Q: What does HSE06 give for a thin (110)-oriented layer of MnPtCuAl (thickness of about 11 Å, with substitution of the outermost Al by Cd)?
A: The electron work function is 4.44 eV.

Q: What does PBEsol give for a neutral vacancy on the Sn sublattice (V(Sn)) (site 1 of 2) in Pd15AgSn4 [#123] (40-atom simulation cell, with respect to the elemental phases)?
A: The defect formation energy is 3.69 eV.

Task: estimate the r²SCAN result for V3Al [#225].
Answer: lattice parameter a 6.029 Å
In the lab, it shows a = 6.144 Å (D03 (pseudo-Heusler), synchrotron x-ray diffraction).

Q: What does HSE06 give for NbRh [#123]?
A: The electronic DOS in a window of about ±0.4 eV centered on the Fermi energy is 0.720 states/eV per atom.

Task: estimate the r²SCAN result for the (010) surface of CaWO4 [P2/c] (11.5 Å film).
Answer: computed Eg (direct) 4.161 eV

Task: estimate the r²SCAN result for a neutral vacancy on the Ge sublattice (V(Ge)) (site 1 of 2) in GeSi2 [#10] (supercell size: 48 atoms, chemical potential limit: Ge-rich).
Answer: defect formation energy 3.80 eV

Q: What does MS-B86bl give for C-site B (B(C)) in Hf4SiC2 [#11] (sublattice concentration 1/8)?
A: The electronic DOS in a window of about ±0.4 eV centered on the Fermi energy is 0.410 states/eV per atom.

Task: estimate the r²SCAN result for a neutral Ir vacancy (site 3 of 3) in Ti4Ir3 [P-1] (28-atom cell).
Answer: average outward movement of the atoms coordinating the defect site -0.034 Å and displacement d_max of the most displaced host atom 0.196 Å

Task: estimate the PBEsol result for Ta-site Pb (Pb(Ta)) (site 2 of 3) in Ta3Nb3W2C4 [#156] (sublattice concentration 1/12).
Answer: electronic DOS in a window of about ±0.4 eV centered on the Fermi energy 0.382 states/eV per atom

Q: What does PBEsol give for the (10-10) facet of CaLa2Te3 [#164] (film thickness 15.5 Å)?
A: The electron work function is 3.30 eV.

Task: estimate the r²SCAN result for Cd4FeOTeSe3 [#1].
Answer: maximum local spin moment 3.420 μB and ΔH_mix relative to Cd4FeOSe4 (I-4) and Cd4FeOTe4 (I-4) 4.923 meV atom⁻¹

Task: estimate the BEEF-vdW result for a neutral vacancy on the B sublattice (V(B)) (9-fold site) in Mn5B3 [#69] (supercell size: 32 atoms, chemical potential limit: Mn-rich) (remark: doubtful: it includes the strain energy of another functional's geometry).
Answer: defect formation energy 1.04 eV

Q: What does HSE06 give for Sn substituting for Sc in ScF3 [Pm-3m] (1 in 8)?
A: The lattice parameter a is 4.031 Å, the average distance from the dopant site to its 6 nearest neighbors is 2.121 Å and the ΔV_atom/V_atom is -0.222 %.

Q: What does HSE06 give for the (1 0 0) facet of BaRhIrSn2 [#129] (film thickness 9.2 Å)?
A: The electron work function is 3.56 eV.

Q: What does r²SCAN give for vanadium-site Ti (Ti(V)) in Cr3Si-type V3Ni (sublattice concentration 1/24)?
A: The lattice parameter a is 4.646 Å, the average distance from the dopant site to its 14 nearest neighbors is 2.724 Å and the ΔV_atom/V_atom is 0.697 %.

Task: estimate the MS-B86bl result for As substituting for Si in Ti2VSi2 [P4/mbm] (1 in 12) (remark: doubtful: it includes the strain energy of another functional's geometry).
Answer: ΔE_sub -0.36 eV